GdCsSeS [P2/m], 1 + 1 superlattice by TASK => magnetization M 1.75 μ_B/atom
GaCoRhMn [F-43m] by LDA => magnetization M 1.02 μ_B/atom [experimental value: GaCoRhMn (alloy, Fm-3m): saturation moment per atom = 0.8475 μB (5 K, SQUID magnetometry)]
TlLiBr<sub>4</sub> [C2/m] by LDA => volume 26.2 Å3/atom
ordered CaHf<sub>0.5</sub>Ti<sub>0.5</sub>Sb<sub>2</sub> [P2/m], 1 + 1 superlattice by r2SCAN-L => DOS within ~0.4 eV of E<sub>F</sub> 0.370 states/eV per atom
monoclinic Cu<sub>2</sub>SiS<sub>3</sub> by r2SCAN50 => calculated band-gap energy 5.20 eV [experimental value: band gap = 2.56 eV (powder)]
Ti<sub>2</sub>ON [P-62m], 2 + 2 superlattice by r²SCAN => volume 10.4 Å3/atom
MgCa<sub>2</sub>Ba [P4mm] by HSE06 => DOS within ~0.4 eV of E<sub>F</sub> 0.900 states/eV per atom, Hill-averaged shear modulus G<sub>H</sub> 7.23 GPa, isotropic Young's modulus in the Voigt–Reuss–Hill (VRH) scheme 18.85 GPa, stiffness matrix element C11 22.61 GPa, stiffness matrix element C12 10.75 GPa, stiffness matrix element C13 14.77 GPa
TaNbN2 [Pmma], 1 + 1 superlattice by PET-OMat-S (machine-learned potential) => incompressibility 338 GPa
ordered Zn<sub>0.5</sub>Cd<sub>0.5</sub>CN<sub>2</sub> [R-3m], 1 + 1 superlattice by rVV10 => ΔH<sub>f</sub> -0.03 eV/atom
Ni<sub>2</sub>Au<sub>2</sub>Co [I4mm] by r²SCAN => ΔH<sub>f</sub> 0.15 eV/atom
hcp copper by HSE06 => calculated band-gap energy 0.00 eV [experimental value: Cu (Fm-3m): band gap = 0 eV (a metal, no gap)]
ruthenium dinitride (RuN<sub>2</sub>) [Pnnm] by MS-B86bl => DOS within ~0.4 eV of E<sub>F</sub> 0.426 states/eV per atom
TiAuGeSi [P4/nmm] by r²SCAN => ΔH<sub>f</sub> -0.22 eV/atom
Fe<sub>2</sub>CoMn [P4/mmm], 1 + 1 superlattice by OFR2 => magnetization M 1.94 μ_B/atom
MoCrP<sub>2</sub> [P-3m1], 3 + 3 superlattice by HSE06 => ΔH<sub>f</sub> -0.38 eV/atom
GaInSSe<sub>2</sub>, freestanding sheet, two layers, turned 180°, Se over Ga by r2SCAN+D3(BJ) (remark: doubtful: the k-mesh, or the interpolation on it, may be too coarse) => work function φ 4.00 eV